Cs<sub>2</sub>CdSn<sub>3</sub>Se<sub>8</sub> [P2<sub>1</sub>2<sub>1</sub>2<sub>1</sub>, #19] / PBE0 / V/N: 37 Å^3/atom; vs lab value: volume 33.44 Å³/atom (293 K, diffraction)
garnet-type Co<sub>3</sub>Al<sub>2</sub>Si<sub>3</sub>O<sub>12</sub> / BEEF-vdW / V/N: 10 Å^3/atom; vs lab value: volume 9.40 Å³/atom (diffraction)
B2 LuIr [Pm-3m, #221] / GGA-PBEsol / V/N: 18 Å^3/atom; vs lab value: volume 18.46 Å³/atom (diffraction)
BiPS4 [Ibca] / optB88-vdW / V/N: 24 Å^3/atom; vs lab value: volume 24.13 Å³/atom (diffraction)